PBE gives alpha-zirconium a lowest optical phonon frequency at Γ (imaginary shown as negative) of 76.22 1/cm.
PBE gives Pt2Ge (#194) a D(E) averaged from about 0.2 eV below to about 0.2 eV above EF of 0.524 states/eV per atom.
PBE predicts that W4Hf3Si5 (#8) has a volume of 17 A^3/atom.
PBEsol predicts that LuNbC2 (#166) has a formation energy of -0.6 eV per atom.
rev-vdW-DF2 gives WNbTe4 (#187) (at a pressure of 4 GPa) a D(E) averaged from about 0.2 eV below to about 0.2 eV above EF of 0.588 states/eV per atom.
In experiments on YTaO4 (P2/c), the volume is 12.22 Å³/atom (diffraction). r2SCAN predicts that YTaO4 (yttrium orthotantalate) (#119) has a volume of 15 A^3/atom.
PBEsol predicts that ScNbO4 (scandium orthoniobate) (#65) (ε_biax = +2.4% in the (010) plane) has an electron band mass of 0.82 m0.
r2SCAN+D3(BJ) predicts that ordered Cd0.5Zn0.5S0.75Se0.25 (#160) (uniaxial [0001] strain of +1.5%) has a calculated Eg^dir of 0.873 eV.
Measurements on unstrained IrMn (P4/mmm) find a volume of 13.53 Å³/atom (diffraction). MACE-MPA-0 (machine-learned potential) gives IrMn (#123) (uniaxial [110] strain of -1.5%) a volume of 14 A^3/atom.
PBE+U predicts that MgFeV2O6 (P1) has a net magnetic moment μ of 0.2 μB/atom.
PET-OMat-S (machine-learned potential) predicts that GeSn2N4 (#122) has a lowest optical phonon frequency at Γ (imaginary shown as negative) of 88.67 1/cm.
WC predicts that La2GaAlO6 (R-3) has a calculated Eg^dir of 4.310 eV.
HSE06 predicts that ordered Ba0.5Sr0.5HfO3 (#44) (in the BaSrTi2O6 lattice) has a calculated VBM–CBM gap of 5.8 eV.
PBEsol gives NiBi2SiO6 (#146) (remark: doubtful) a calculated density of 8.962 g cm⁻³.
Experiment gives BN (hexagonal (h-BN), P63/mmc) a smallest direct gap of 6.45 eV (film, doped, 300 K, photocurrent excitation spectroscopy). r2SCAN+rVV10 predicts that h-BN (P63/mmc) (+1% biaxial strain in the (0001) plane, other dimensions held) has a calculated Eg^dir of 4.053 eV.
PBE predicts that a free-standing 2D crystal of In5GaSe6 (remark: doubtful) has an IP of 6.0 eV.
PET-MAD-S 1.6 (machine-learned potential) gives V2W5N7 (#38) a volume of 10 A^3/atom.
r2SCAN+rVV10 gives HfWSi2 (#47) (at a pressure of 3 GPa) a volume of 15 A^3/atom.
PBEsol gives Au3Ag3Sn2 (Pm) a density of states at the Fermi energy of 0.308 states/eV per atom.
PBEsol gives wurtzite Si0.5Ge0.5 (#186) (uniaxial [11-20] strain of -1.2%) a mean transverse strain ε_trans of 0.218 %.
SevenNet-l3i5 (machine-learned potential) gives WO3 (Pm-3m) (-1.5% uniaxial strain along [001]) a lowest optical phonon frequency at Γ (imaginary shown as negative) of -146.5 1/cm.
Measurements on CoP (Pnma) find a volume of 11.66 Å³/atom (diffraction). MACE-MPA-0 (machine-learned potential) predicts that MnP-type cobalt monophosphide has a volume of 11 A^3/atom.
PBEsol predicts that ordered AlAs0.5Sb0.5 (#115) has a S-wave velocity of the polycrystalline material of 2.883 km/s and a ΘD (elastic) of 322.9 K.
HSE06 predicts that ordered Sc0.5Ga0.5N (#166) (ε_biax = -0.5% in the (0001) plane) has a calculated Eg^dir of 4.242 eV.